VSO5 (Pnma): theory against experiment

Volume. Measurements give 11.70 Å³/atom (292 K, diffraction) and 11.72 Å³/atom (diffraction). Calculations give 13.34 Å³/atom with PBE and 13.57 Å³/atom with SevenNet-l3i5 (machine-learned potential).